Computed values

1. 3R-MoSe2 (R3m), -3% uniaxial strain along [11-20]: DFT-LDA (remark: without LO-TO splitting) highest Γ-point phonon frequency 356 cm-1; vs experiment: MoSe2 (bilayer, P63/mmc): highest zone-centre phonon = 354 cm⁻¹ (few layers, 2 layers, 4 K, near-resonant Raman)